Computed values

Crystal & Symmetry & Case & Method & Remark & Result & experimental value \\
\hline
MgBr$_2$ & - & two-dimensional structure & PW91 & - & ionization potential 7.47 eV & - \\
beta-Si3N4 & P63/m & at 2.5 GPa & DFT-PBEsol & - & lowest optical phonon at the zone centre (negative if imaginary) 171.9 cm⁻¹; mean electronic relative permittivity 4.297 & Si3N4 (P63/m) at ambient pressure: electronic permittivity = 4 \\
Sr2HfPbO6 & Pmm2 & - & DFT-PBE & - & mean electron effective mass 0.27 electron masses & - \\
Zn$_6$VTi & #123 & uniaxially strained by +0.5% along [110] & PET-MAD-S 1.6 (machine-learned potential) & - & volume 14.0 Å³ per atom & - \\
HgZnSeTe & P3m1 & +3% biaxial strain in the (11-20) plane & Stillinger-Weber (force field) & without LO-TO splitting & highest zone-center phonon frequency 283 cm⁻¹ & - \\
Ba2BiTaO6 & Pmm2 & - & revPBE & - & formation energy -2.31 eV per atom & - \\
antifluorite Na$_2$S & #225 & under biaxial strain of +1% in the (001) plane & PET-OMat-S+D3(BJ) (machine-learned potential) & - & energy relative to the unstrained cell 0.858 meV/atom; mean in-plane stress, positive in tension 0.601 GPa & - \\
CdGeSb2Se5 & P3m1, trigonal & - & rev-vdW-DF2 & - & volume 25.3 Å³ per atom & - \\